W2Mo2Ge3Si5 (Pm), neutral Ge-on-Mo antisite defect (next to 3 Ge and 7 Si), periodic cell with 24 atoms / DFT-PBEsol / density of states within about 0.4 eV of the Fermi energy: 0.312 states/eV per atom
Si4Ge2CSn (Pm) / DFT-PBEsol / density of states within about 0.4 eV of the Fermi energy: 0.155 states/eV per atom
Sn2GeSe6 (C2/m), sheet, 2 layers / r2SCAN+D3(BJ) / harmonic average of the effective mass of holes over crystal directions: 0.340 m_0
In3GaSb4 (P-43m), Hf substituting for Ga, 1 in 4 / DFT-r2SCAN / maximum local spin moment: 0.432 μB
half-Heusler TaFeSb (F-43m), neutral Sb-on-Fe antisite, 24-atom cell / DFT-r2SCAN (remark: doubtful) / net spin magnetic moment per cell: 0.250 μB / maximum local spin moment: 0.159 μB
Cd3S2Se (P3m1), neutral Cd vacancy (next to 1 S and 3 Se), 24-atom cell, from the pure elements / DFT-PBE / E_f: 3.38 eV
PdTa2S4Se2 (Cm), sheet, 1 layer / r2SCAN+rVV10 / density of states within about 0.2 eV of the Fermi energy: 0.140 states/eV per atom
Na3AsS2Se2 (P21) / vdW-DF2 / electron effective mass: 0.59 m_0
Al3P2As(100) surface (I-4m2), d_slab = 7.9 Å / vdW-DF-C09 / electron affinity (EA): 4.28 eV
NaNO2 (sodium nitrite) (Imm2) / DFT-PBEsol / unit cell dimension a: 3.547 Å / unit cell dimension b: 5.417 Å / cell parameter along the c axis: 5.519 Å [expt.: a = 3.642, b = 5.375, c = 5.653 Å (diffraction, on the paper's own axes)]
rocksalt lithium hydride / MACE-MPA-0 (machine-learned potential) / volume per atom: 8.0 Å3/atom [expt.: volume 8.45 Å³/atom (diffraction)]
Si4CGe3 (Amm2), P substitutional on C, substituted fraction x = 1/4 / MACE-MPA-0 (machine-learned potential) / substitutional energy: -2.12 eV
Ti4ZnSnN2 (P-6m2), neutral native Ti interstitial, periodic cell with 32 atoms / DFT (LDA) / maximum atomic displacement in the host lattice: 1.025 Å
Mn (manganese metal) (Fm-3m), (111)-oriented surface, d_slab = 6.1 Å / RPBE (remark: doubtful) / work function Φ: 4.77 eV [expt.: Mn (bcc): work function 4.1 eV]
FeI2 (P-3m1) / rev-vdW-DF2 / unit cell dimension a: 3.958 Å / cell parameter along the c axis: 6.630 Å [expt.: a = 4.048, c = 6.764 Å (CdI2 type)]
Sb4SeSTe4 (Pm) / DFT-PBE / electron effective mass: 0.16 m_0